{"formula": "ZrHfGe2O8", "sg": "I-4m2, No. 119", "case": "neutral vacant germanium site (Va_Ge) (site 2 of 2), pure-element reservoirs, 36-atom supercell", "xc": "DFT-PBEsol", "formation energy E_f [eV]": 11.58}
{"formula": "SnTi3Mg2O10", "sg": "Cm, No. 8", "xc": "SevenNet-l3i5 (machine-learned potential)", "polycrystalline shear modulus in the Voigt-Reuss-Hill approximation [GPa]": 62.50, "aggregate Young's modulus Y (VRH) [GPa]": 164.7, "maximum zone-centre phonon frequency ω_max of the modelled cell [cm⁻¹]": 743.2, "alloy formation enthalpy from the Cmcm parent compounds MgTi2O5 and MgSn2O5 [meV atom⁻¹]": 21.82, "ν_H": 0.317, "polycrystalline longitudinal sound velocity [km/s]": 7.621}
{"formula": "Ir2TiWO8", "sg": "Immm, No. 71", "case": "neutral vacant iridium site (Va_Ir), periodic cell with 24 atoms", "xc": "DFT-PBE", "electronic density of states near the Fermi level (within about 0.4 eV) [states/eV per atom]": 0.368}
{"formula": "NiCo3Si2(0 1 0)", "sg": "P2_1/m, No. 11", "case": "3.7-Å-thick slab", "xc": "r²SCAN+rVV10", "electron work function [eV]": 4.96}
{"formula": "zinc-blende ZnTe(1 1 0)", "case": "19.3-Å-thick slab", "xc": "PW91", "electron affinity (EA) [eV]": 3.55, "lab value": "ZnTe (cubic, F-43m): electron affinity = 3.53 eV (298 K)"}
{"formula": "LiNa5C6", "sg": "Imm2, No. 44", "xc": "DFT-PBEsol", "polycrystalline transverse sound velocity [km/s]": 2.723, "Debye temperature Θ_D from the average sound velocity [K]": 356.8}
{"formula": "In4AsP3", "sg": "P-43m, No. 215", "xc": "MACE-MPA-0 (machine-learned potential)", "polycrystalline shear modulus in the Voigt-Reuss-Hill approximation [GPa]": 26.32, "aggregate Young's modulus Y (VRH) [GPa]": 69.59, "alloy formation enthalpy from the F-43m parent compounds InAs and InP [meV atom⁻¹]": 0.391, "ν_H": 0.322, "Vickers hardness (empirical model) [GPa]": 3.975, "polycrystalline longitudinal sound velocity [km/s]": 4.589}
{"formula": "Sn3Si5Ge8", "sg": "P1, No. 1", "case": "neutral vacant tin site (Va_Sn) (site 2 of 3), periodic cell with 32 atoms", "xc": "DFT-PBE", "mean outward displacement of first-shell atoms from the defect site [Å]": -0.455, "maximum host-atom displacement [Å]": 0.668}
{"formula": "CoSi2", "case": "(110) film, about 9 Å thick, with W for the outermost Si", "xc": "DFT-r2SCAN", "remark": "doubtful", "electron work function [eV]": 5.08}
{"formula": "NiFe", "sg": "R-3m", "case": "(10-10) surface, 5.0 Å film", "xc": "DFT-PBEsol", "E_surf [J/m2]": 2.63}
{"formula": "C14 Co2Ta", "xc": "DFT-PBE", "a-axis lattice constant [Å]": 4.765, "unit-cell parameter c [Å]": 7.743, "lab value": "a = 4.797, c = 7.827 Å (α, MgZn2 type, X-ray diffraction)"}
{"formula": "W2Ta2GeSi7", "sg": "Imm2, No. 44", "xc": "optB88-vdW", "electronic density of states near the Fermi level (within about 0.4 eV) [states/eV per atom]": 0.268}
{"formula": "GeSb2Te4", "sg": "R3m, No. 160", "xc": "rVV10", "a-axis lattice constant [Å]": 4.353, "unit-cell parameter c [Å]": 41.96, "ρ [g/cc]": 5.981, "mean nearest-neighbor separation [Å]": 3.028, "average layer spacing d_avg [Å]": 13.99, "lab value": "GeSb2Te4 (stable, layered, R-3m): density = 6.467 g/cm³ (calculated from lattice parameters)"}
{"formula": "quartz (SiO2)", "sg": "P3_121, No. 152", "case": "boron at the silicon position (B_Si), 11.1% B doping", "xc": "DFT-PBE", "a-axis lattice constant [Å]": 4.946, "unit-cell parameter c [Å]": 5.445, "⟨d_NN⟩ (dopant site, 4-fold coordination) [Å]": 1.471, "change in cell volume per atom [%]": -3.619}
{"formula": "NbTaP4(0 1 0)", "sg": "Cm, No. 8", "case": "4.9-Å-thick slab", "xc": "DFT-PBEsol", "mean nearest-neighbor separation [Å]": 2.380, "vertical distance between the film's topmost and bottommost nuclei [Å]": 3.286, "min. internuclear distance [Å]": 2.163}
{"formula": "NiPdGe2(1 0 0)", "sg": "Pmn2_1, No. 31", "case": "5.3-Å-thick slab", "xc": "DFT-r2SCAN", "electronic density of states near the Fermi level (within about 0.4 eV) [states/eV per atom]": 0.466}
{"formula": "4H-SiC", "case": "(0001) biaxial strain, ε_∥ = -1%", "xc": "GFN1-xTB (tight binding)", "theoretical largest gap near E_F [eV]": 2.196, "theoretical energy separation between the highest filled and lowest empty states [eV]": 2.196, "lab value": "unstrained SiC (4H, P63mc): band gap = 3.26 eV (indirect)"}
{"formula": "1T-HfS2", "case": "two-dimensional (2D) nanosheet, N = 3 layers", "xc": "HSE06@PBE", "theoretical direct band gap [eV]": 2.934}
{"formula": "LuAuGe", "sg": "P63mc", "case": "(11-20) surface, 6.5 Å film", "xc": "DFT-r2SCAN", "remark": "doubtful", "electron work function [eV]": 4.37}
{"formula": "Ga3PAsSb(0 1 0)", "sg": "Imm2, No. 44", "case": "4.1-Å-thick slab", "xc": "DFT-PBEsol", "electron affinity (EA) [eV]": 3.92}
{"formula": "cubic BAs", "sg": "F-43m", "case": "(110) surface, 8.4 Å film", "xc": "DFT-r2SCAN", "mean nearest-neighbor separation [Å]": 2.035, "vertical distance between the film's topmost and bottommost nuclei [Å]": 7.124, "min. internuclear distance [Å]": 2.002}
{"formula": "W2NbS4Se2", "sg": "Cm, No. 8", "case": "two-dimensional (2D) nanosheet, N = 2 layers", "xc": "PBE+D3(BJ)", "energy of cleavage [J/m2]": 0.65}
{"formula": "CoRhV2Ge2(1 0 0)", "sg": "Pmn2_1, No. 31", "case": "3.7-Å-thick slab", "xc": "DFT-PBE", "electronic density of states near the Fermi level (within about 0.2 eV) [states/eV per atom]": 1.187}
{"formula": "In4GaAs5", "sg": "Cm", "xc": "DFT-PBEsol", "a-axis lattice constant [Å]": 7.333, "lattice constant b [Å]": 4.274, "unit-cell parameter c [Å]": 17.53, "ρ [g/cc]": 5.514, "mean nearest-neighbor separation [Å]": 2.582, "average bond length from Ga to its 4 closest atoms [Å]": 2.531}
{"formula": "Si5C2Ge3", "sg": "C2, No. 5", "case": "neutral vacant silicon site (Va_Si) (site 1 of 3), periodic cell with 30 atoms", "xc": "DFT-PBE", "maximum host-atom displacement [Å]": 0.685}
{"formula": "SnLiNa2(10-10)", "sg": "P6_3/mmc, No. 194", "case": "13.0-Å-thick slab", "xc": "DFT-PBE", "electronic density of states near the Fermi level (within about 0.2 eV) [states/eV per atom]": 0.536}
{"formula": "GeSb2STe3", "sg": "R3m", "case": "sheet, 1 layer", "xc": "rev-vdW-DF2", "theoretical electronic band gap [eV]": 0.27}
{"formula": "AlScN2", "sg": "R3m, No. 160", "case": "carbon at the nitrogen position (C_N) (next to 3 Al and 1 Sc), 1 out of 14", "xc": "DFT-r2SCAN", "theoretical energy separation between the highest filled and lowest empty states [eV]": 1.681}
{"formula": "InLiO2", "sg": "I4_1/amd, No. 141", "xc": "HSE06@PBE", "theoretical electronic band gap [eV]": 3.12, "lab value": "optical gap = 4.0 eV (from a Tauc plot, at an unstated temperature, by diffuse reflectance, on a powder)"}
{"formula": "Sb2Te3", "sg": "Pnma", "case": "sheet, 3 layers", "xc": "DFT (LDA)", "theoretical direct band gap [eV]": 0.522}
{"formula": "ZnNa6Se2S2", "sg": "Cmc2_1, No. 36", "xc": "DFT-r2SCAN", "hole effective mass m_h* harmonically averaged over directions [mₑ]": 0.749, "alloy formation enthalpy from the P63mc parent compounds Na6ZnSe4 and Na6ZnS4 [meV atom⁻¹]": 1.313}
{"formula": "GaZnAu", "sg": "P31m, No. 157", "case": "indium at the gold position (In_Au) (next to 6 Ga and 3 Zn), 1 out of 9", "xc": "rVV10", "electronic density of states near the Fermi level (within about 0.4 eV) [states/eV per atom]": 0.320}